Calculated properties

formula, space group, method, result, experiment
GaZnCu₂Si₂P₃S₃, #144, DFT-r2SCAN, computed lowest direct bandgap 1.43 eV, -
SnBaLi₂S₄, #121, DFT-HSE06, computed lowest direct bandgap 3.58 eV; computed electronic band gap E_g with SOC included 3.58 eV, band gap 3.07 eV (powder)